[DFT (r2SCAN)] zinc metasilicate ilmenite: phononic thermal conductivity κ_ph parallel to the crystallographic a axis at room temperature from the BTE at the r2SCAN level = 14.60 W/(m K), κ_ph(300 K) parallel to b from the Peierls–Boltzmann equation at the r²SCAN level = 14.60 W/(m K), κ_ph ∥ c (300 K, BTE, r2SCAN) = 8.47 W/(m K), phonon mean free path at 50% cumulative lattice thermal conductivity at room temperature (BTE, r2SCAN) = 47.6 nm, mean κ_lat at room temperature with no phonon–isotope scattering (r2SCAN phonon BTE) = 12.86 W/(m K), Γ_4ph/Γ_total of heat-carrying phonons at room temperature (r2SCAN, BTE) = 8.4 %
[DFT (r2SCAN)] CuIr2Sc3 in P-3m1: density = 9.68 g/cm3, formation energy ΔE_cp relative to the most competing phases = -7 meV atom⁻¹, cohesion energy = 5.91 eV atom⁻¹, electronic density of states at the Fermi level N(E_F) = 0.53 per eV per atom
[HSEsol] InAsS4 in I-4: enthalpy of formation = -0.28 eV atom⁻¹
[DFT (r2SCAN)] Ni9MgLa2 in R3m (remark: the magnetic order is undecided): magnetic moment per atom = 0.17 μ_B/atom
[DFT (r2SCAN)] Er2GeO5 in P21/c: phononic thermal conductivity κ_ph parallel to the crystallographic a axis at room temperature from the BTE at the r2SCAN level = 3.03 W/(m K), κ_ph(300 K) parallel to b from the Peierls–Boltzmann equation at the r²SCAN level = 4.54 W/(m K), κ_ph ∥ c (300 K, BTE, r2SCAN) = 3.95 W/(m K), phonon mean free path at 50% cumulative lattice thermal conductivity at room temperature (BTE, r2SCAN) = 52.9 nm, mean κ_lat at room temperature with no phonon–isotope scattering (r2SCAN phonon BTE) = 3.85 W/(m K), Γ_4ph/Γ_total of heat-carrying phonons at room temperature (r2SCAN, BTE) = 7.3 %
[DFT (r2SCAN)] YSi3 in I4/mmm: minimum over directions of the phonon-limited resistivity ρ at room temperature (r2SCAN, with SOC correction if any) = 35.40 uOhm cm
[DFT (r2SCAN)] Ti3MgLa2Ca2O12 in P1: magnetic moment per atom = 0.00 μ_B/atom
[r2SCAN with independent particles and HSE06's gap, at 775 nm] wurtzite-derived Mg2SbN3 in Cmc21, gap: HSE06, wavelength: 775, thickness: 500: n at 775 nm (for ħω < direct E_g) = 2.231, birefringence Δn at 775 nm for a photon energy below the direct gap = 0.056
[hybrid DFT (HSE06)] NiWO4 in P2/c (remark: with a line 95% as strong at 557 cm⁻¹): ν (strongest IR line, HSE06) = 749 cm⁻¹
[MPB, on r2SCAN with the gap of HSE06] PbIn2O5 in Cmcm: shortest wavelength with anomalous dispersion in a waveguide = 1029 nm
[DFT-PBEsol] vanadium aluminum carbide MAX phase: ρ(300 K) = 16.2 uOhm cm; vs measured: resistivity = 25 μΩ cm (300 K)
[HSEsol] LaGaTe2 in P21/m (remark: without LO-TO splitting): highest phonon wavenumber at q = 0 (without LO–TO splitting) = 193 cm⁻¹
[DFT (r2SCAN)] petedunnite (ZnCaSi2O6): highest directional κ_L at room temperature (r2SCAN) = 7.77 W/(m K)
[DFT (r2SCAN)] olivine-type Mg2SiSe4: bulk elastic modulus = 49 GPa
[DFT (r2SCAN)] Co6Fe in C2/m: width of the hyperbolic energy window = 0.00 eV, C* value in CIELAB colour space = 5, perceptual lightness L* = 75, a* = 1, CIE b* = -5, lowest plasma energy E_p over electric-field directions = 7.60 eV
[r2SCAN+rVV10] GaCuSeS in Cc: G = 35 GPa, modulus of elasticity = 93 GPa